crystal  symmetry  system  experiment  theory  result
HfSnS<sub>4</sub>  -  atomically thin sheet  -  HSEsol  calculated lowest direct bandgap 1.900 eV
O3-lithium nickel oxide  -  +0.8% biaxial strain in the (0001) plane  -  PET-OMat-S (machine-learned potential)  energy relative to the unstrained structure 0.984 meV per atom; direction-averaged in-plane stress σ<sub>ip</sub> (positive for tension) 2.236 GPa
TlSbTe2  P4/mmm  -  -  PBEsol  density of states within about 0.2 eV of the Fermi energy 0.577 states/eV per atom; ⟨v<sub>F</sub>⟩ 7.572 10⁵ m/s
SrPbCd<sub>4</sub>O<sub>6</sub>  Cmmm, no. 65  -  -  PBE  formation enthalpy -1.1 eV per atom
PbGe<sub>2</sub>Te<sub>3</sub>  Immm, no. 71  -  -  PET-OMat-S (machine-learned potential)  formation enthalpy -0.2 eV per atom
NiZrF<sub>6</sub>  Fm-3m, no. 225  -  -  PBE+U  shear modulus (VRH average) 34.43 GPa; polycrystalline Young's modulus (Hill) 90.25 GPa; C<sub>11</sub> 188.8 GPa; C<sub>12</sub> 24.81 GPa; C<sub>44</sub> 17.52 GPa; largest atomic spin magnetic moment 1.820 μ_B
Na6Sn2S7  C2/c  -1.5% biaxial strain in the (100) plane  Na6Sn2S7 (C2/c): a = 9.395, b = 10.719, c = 15.671 Å (structure determination, on the paper's own axes)  PBE  cell length a 9.797 Å; lattice parameter b 10.68 Å; unit cell dimension c 15.16 Å; theoretical density 2.600 g/cm³; avg. NN distance r<sub>NN</sub> 2.583 Å; smallest first-neighbour distance of tin 2.386 Å
ZnSnAsSb  R3m, no. 160  -  -  PBEsol  calculated bandgap energy 0.0 eV